According to DFT (PBE), face-centered cubic gold (-1% biaxial strain in the (001) plane) has a calculated Eg of 0.00 eV. In experiments on unstrained Au (Fm-3m), the band gap is 0 eV (a metal, no gap). According to LAK, cubic ordered Sn₀.₃₇₅Si₀.₆₂₅ (P4̄3m, no. 215) has a calculated Eg of 1.02 eV. According to TPSS, bcc niobium (-2% uniaxial strain along [110]) has a calculated Eg of 0.00 eV. In experiments on unstrained Nb (Im-3m), the band gap is 0 eV (a metal, no gap). According to DFT (PBE), OsAl2 (I4/mmm) has a calculated Eg of 0.33 eV. According to r2SCAN meta-GGA, rock-salt zirconium nitride (Fm3̄m, no. 225) (+3.6% biaxial strain in the (001) plane, other dimensions held) has a calculated Eg of 0.00 eV. When unstrained ZrN (NaCl type, Fm-3m) is measured, the band gap is 0 eV (a metal, no gap). At the r2SCAN meta-GGA level, NaNCO (R3m) (+1.5% biaxial strain in the (0001) plane) shows a calculated Eg of 4.97 eV. According to r2SCAN meta-GGA, tetragonal AlAg (P4/mmm, no. 123) has a calculated Eg of 0.00 eV. At the HSE06@PBE level, rhombohedral B₂AsSb (R3m, no. 160) (+1.5% biaxial strain in the (11-20) plane) shows a calculated Eg of 1.10 eV. At the PBE0 level, tetragonal AlBAs₂ (P4̄m2, no. 115) shows a calculated Eg of 2.11 eV. According to HSEsol, tetragonal TiSi₃C₄ (P4̄m2, no. 115) (-2% biaxial strain in the (001) plane) has a calculated Eg of 1.69 eV. According to DFT (PBEsol), TiCuAl4 (I4/mmm) has a calculated Eg of 0.00 eV. According to DFT (PBE), ZnHgSe2 (P-4m2) has a calculated Eg of 0.00 eV. At the GW (G0W0 from PBE) level, B1 strontium oxide shows a calculated Eg of 4.90 eV. As measured, it has a band gap of 5.7 eV. At the HSE06@PBE level, tetragonal ordered CdS₀.₅Te₀.₅ (P4̄m2, no. 115) (+0.75% biaxial strain in the (001) plane) shows a calculated Eg of 1.26 eV. At the r2SCAN+SOC level, CaZn2Sb2 (P-3m1) (-1% biaxial strain in the (0001) plane) (remark: doubtful: the gap is so narrow that the bands may be crossed or inverted) shows a calculated Eg of 0.06 eV. In experiments on unstrained CaZn2Sb2 (P-3m1), the band gap is 0.26 eV (polycrystal, thermal gap from the Seebeck maximum). According to DFT-LDA, zinc-blende aluminum phosphide (F4̄3m, no. 216) (+0.8% uniaxial strain along [001]) has a calculated Eg of 1.39 eV. As measured, unstrained AlP (cubic, F-43m) has a band gap of 2.4 eV (298 K).